First-principles data

crystal; symmetry; experimental value; method; volume per atom [Å³/atom]
SrTcO3; Pm-3m; -; r²SCAN; 12.4
Ga4As3N; P-43m; -; r²SCAN; 19.4
Os2N; P63/mmc; -; r²SCAN; 11.3
FeNiBe2; P4/mmm; -; r²SCAN; 9.1
Ca3Lu2Ta2Mo3O20; C2/c; -; HSE06; 12.6
Chevrel-phase UMo6S8; -; -; HSE06; 17.8
KYSnS4; P21; -; HSEsol; 26.7
SnSbAs; P4/nmm; -; r²SCAN; 25.8
Na6Zn5Mo11N22; P3m1; -; PBEsol; 10.6
tetragonal arsenic pentoxide; -; As2O5 (P212121): volume = 12.07 Å³/atom (diffraction); r²SCAN; 12.3
orthorhombic bismuth vanadate; -; volume = 13.44 Å³/atom (diffraction); r2SCAN+U; 13.3
Zr2H3Se; P63/mmc; -; r²SCAN; 11.4
V5SbO15; P4/n; -; r2SCAN+rVV10; 11.8
scandium pyrogermanate; Fd-3m; -; r²SCAN; 10.1
LiVO3; C2/c; -; r²SCAN; 12.9
W5Ir2B14; Pmmn; -; r²SCAN; 9.4
ScIrSi; Pnma; -; r²SCAN; 15.9
MgIn; I41/a; MgIn (P4/mmm): volume = 23.03 Å³/atom (diffraction); r²SCAN; 24.0
Ti3Nb3W2O16; P-1; -; rev-vdW-DF2; 11.3
BePtO3; R-3c; -; HSE06; 9.2
HfTi3TaN5; Cm; -; r²SCAN; 10.2
Sc3Re2GeB2; Fmm2; -; r²SCAN; 14.6
CuIn2AsS2; I-4m2; -; r²SCAN; 23.5
TiVW2C4; P-3m1; -; r²SCAN; 9.9